Computed values

| Crystal | Space group | Case | Functional | Remark | Result | expt. |
|---|---|---|---|---|---|---|
| cubic NiOs3Al4 | Im-3m, #229 | - | rSCAN | - | volume 13.1 Å3/atom | - |
| zinc-blende gallium arsenide | - | uniaxial strain ε = +1.2% along [110] | GW (G0W0@PBE) | - | theoretical band gap 1.23 eV | unstrained GaAs (F-43m): band gap = 1.42 eV (298 K, direct) |
| rock-salt titanium nitride | - | - | PBEsol | - | cell parameter a 4.204 Å; mass density 5.532 g cm⁻³; mean nearest-neighbour (NN) spacing 2.102 Å; minimum first-shell distance around N 2.102 Å; maximum distance from N to its first-shell neighbors 2.102 Å | a = 4.24 Å, density = 5.43 g/cm³ (theoretical (fully dense) value) |
| L12 PdCu3 | Pm-3m, #221 | -0.8% equibiaxial strain in (001) | PBEsol | - | density of states within about 0.2 eV of the Fermi energy 0.377 states/eV per atom; orientationally averaged unscreened plasma frequency 6.991 eV; basal-plane Drude plasma energy ħω_p 7.007 eV; Drude ħω_p (c-axis component) 6.959 eV; ⟨ρλ⟩ (orientational average) 8.013 10⁻¹⁶ Ω m²; bulk resistivity × MFP, basal plane 8.065 10⁻¹⁶ Ω m² | - |
| NaCl-type barium selenide | - | - | PBE | - | theoretical direct band gap 2.139 eV | smallest direct gap = 3.66 eV (NaCl type, single crystal, 2 K, direct gap at X point) |
| hexagonal hafnium diboride (HfB2) | P6/mmm, #191 | with the lattice vectors of TiB2 | PBEsol | - | electrical resistivity at 300 K 3.1 μΩ·cm | unstrained HfB2 (hexagonal, P6/mmm): resistivity = 9 μΩ cm |
| zinc-blende ZnSe | F-43m, #216 | -2.4% [001] uniaxial strain, lateral dimensions fixed | PET-OMat-S (machine-learned potential) | - | strain energy per atom 3.344 meV atom⁻¹; stress along the uniaxial loading direction (positive for tension) -1.921 GPa | - |
| AuCu3-type YIn3 | Pm-3m, #221 | +0.5% equibiaxial strain in (001) | LDA | - | volume 23.2 Å3/atom | unstrained YIn3 (Pm-3m): volume = 24.33 Å³/atom (diffraction) |
| tetragonal Ca2ZnP2 | I4/mmm, #139 | - | TASK | - | harmonic mean of the directional hole effective masses 0.461 m_0 | - |
| orthorhombic barium monosilicide (BaSi) | Cmcm, #63 | - | PBE+D3(BJ) | - | theoretical band gap 0.00 eV | - |
| Ti2VC2N | I4mm | - | PET-OMat-S (machine-learned potential) | - | lowest zone-centre optic mode frequency (negative when imaginary) 227.0 1/cm | - |
| zinc-blende AlAs | F-43m | - | PBEsol | - | E_form -0.44 eV per atom | formation enthalpy = -116.3 kJ/mol (cubic, 298 K) |
| rock-salt RbBr | Fm-3m | - | PBEsol | - | vL (polycrystal) 2.602 km s⁻¹; aggregate shear-wave velocity VS 1.424 km s⁻¹; Debye temperature (elastic) 138.2 K | longitudinal speed of sound = 2.591 km/s (isotropic speed), transverse speed of sound = 1.387 km/s (rock salt, single crystal, 295 K, Hill average of single-crystal constants, ultrasonic pulse), Debye temperature = 130 K (measured at about half the Debye temperature) |
| rock-salt SrO | Fm-3m | - | PBEsol | - | K0 94 GPa | bulk modulus = 84.4 GPa (240 K, from single-crystal elastic constants) |
| tetragonal ZrVGe2 | P4/mmm, #123 | - | PBEsol | without LO-TO splitting | highest phonon wavenumber at q = 0 (without LO–TO splitting) 310 1/cm | - |
| cubic sodium hexafluorophosphate (NaPF6) | Fm-3m, #225 | +1.5% equibiaxial strain in (001) | CHGNet 0.3.0 (machine-learned potential) | - | strain energy per atom 1.067 meV atom⁻¹; mean in-plane normal stress in the tension-positive convention 0.688 GPa | - |